Simulation summary

ordered W₀.₃₇₅Mo₀.₆₂₅N (Pmm2, orthorhombic), ordered Pmm2 structure with 56% unlike-atom pairs
functional: LDA
bulk modulus: 412 GPa

cubic perovskite PbSnO3 (Pm-3m)
functional: PBEsol
volume: 13.4 Å³ per atom
lab value: PbSnO3 (Fd-3m): volume 15.39 Å³/atom (diffraction)

RbKNb2O6 (P4/mmm), +0.8% uniaxial strain along [001]
functional: TPSS
mean electron mass: 0.39 electron masses

PtHfS₄, 2D slab
functional: PBEsol
ionization potential: 6.01 eV

Ba3Sr2Cr5O14 (P-3m1)
functional: PBE+U
volume: 14.4 Å³ per atom

RuCo (Cmme, orthorhombic)
functional: PET-OMat-S (machine-learned potential)
remark: without LO-TO splitting
top optical phonon: 250 cm⁻¹

Mg3Al (Pm-3m)
functional: PW91
density of states within about 0.2 eV of the Fermi level: 0.371 states/eV per atom
mean Fermi velocity: 10.93 10⁵ m/s

Cu₄Ag₂Ni (I4mm, tetragonal), (001) biaxial strain, ε = -3%
functional: PET-OMat-S (machine-learned potential)
energy relative to the unstrained cell: 2.004 meV/atom
mean in-plane stress, positive in tension: -0.911 GPa